compound; symmetry; case; theory; remark; result; measured
Ti₂Gd₂O₇ pyrochlore; -; -; DFT-HSE06; -; "theoretical widest gap near the Fermi level 4.454 eV; theoretical gap between filled and empty levels 4.454 eV; largest spin moment on one atom 6.839 μB"; band gap = 3.5 eV (cubic pyrochlore), ordered moment = 7 μB (pyrochlore, polycrystal, for Gd, 0.8 K, on the ordered three quarters of Gd spins, intermediate phase, 160Gd-enriched, polarised neutron diffraction)
Sn3Br2I4; P-3m1; -; DD-r2SCANH; -; "theoretical widest gap near the Fermi level 2.693 eV; theoretical gap between filled and empty levels 2.693 eV"; -
monoclinic Cd₆SSe₃Te₂; Pm; -; DFT-HSE06; -; "theoretical widest gap near the Fermi level 0.909 eV; theoretical gap between filled and empty levels 0.909 eV"; -
tetragonal Pt₂SSe; P4̄m2; antimony replacing sulfur (SbS), substituted fraction x = 1/8; DFT-HSE06; -; "theoretical widest gap near the Fermi level 1.019 eV; theoretical gap between filled and empty levels 0.000 eV"; -
monoclinic BeCsBr₃; C2/m; -; DFT-HSE06; -; "theoretical widest gap near the Fermi level 5.877 eV; theoretical gap between filled and empty levels 5.877 eV"; -
Y3ScO6; R-3; Hf substituting for Y, 1 in 12; B3LYP; -; "theoretical widest gap near the Fermi level 4.620 eV; theoretical gap between filled and empty levels 1.461 eV; net spin moment of the cell 1 μB; largest spin moment on one atom 0.206 μB"; -
hexagonal CuKS; P6₃/mmc; silver replacing potassium (AgK), substituted fraction x = 1/8; DFT-HSE06; -; "theoretical widest gap near the Fermi level 1.010 eV; theoretical gap between filled and empty levels 1.010 eV"; -
trigonal AlSc₅N₆; P3̄m1; neutral oxygen interstitial (Oᵢ), supercell size: 48 atoms; DFT-HSE06; -; "theoretical widest gap near the Fermi level 1.126 eV; theoretical gap between filled and empty levels 1.126 eV"; -
tetragonal MnMgRb₂F₆; P4/mmm; -; r2SCAN+rVV10; not the ground state; "theoretical widest gap near the Fermi level 3.301 eV; theoretical gap between filled and empty levels 3.301 eV"; -
cubic AlCuIrNb; F4̄3m; indium replacing aluminum (InAl), substituted fraction x = 1/8; PBE0; -; "theoretical widest gap near the Fermi level 1.134 eV; theoretical gap between filled and empty levels 1.134 eV"; -
α-GaAgO₂; -; -; DFT-PBEsol; -; "theoretical widest gap near the Fermi level 0.653 eV; theoretical gap between filled and empty levels 0.653 eV"; band gap = 2.5 eV (3-layer polytype, powder, diffuse reflectance)
trigonal ZnCdMg₂Se₄; P3m1; -; DFT-HSE06; -; "theoretical widest gap near the Fermi level 2.295 eV; theoretical gap between filled and empty levels 2.295 eV"; -
SrH4N2; Fddd; Lu substituting for Sr, 1 in 4; DFT-HSE06; -; "theoretical widest gap near the Fermi level 3.403 eV; theoretical gap between filled and empty levels 0.000 eV"; -
tetragonal Bi₃Mg₄Rb; P4/mmm; neutral magnesium monovacancy (VMg), supercell size: 32 atoms; optB86b-vdW; -; "theoretical widest gap near the Fermi level 0.396 eV; theoretical gap between filled and empty levels 0.000 eV"; -
tetragonal CuNa₂CsO₂; I4/mmm; neutral copper monovacancy (VCu), supercell size: 30 atoms; N12; -; "theoretical widest gap near the Fermi level 1.924 eV; theoretical gap between filled and empty levels 0.000 eV"; -
rhombohedral perovskite AlLaO₃; -; -; revPBE0; -; "theoretical widest gap near the Fermi level 6.099 eV; theoretical gap between filled and empty levels 6.099 eV"; band gap = 5.6 eV (single crystal, optical measurement)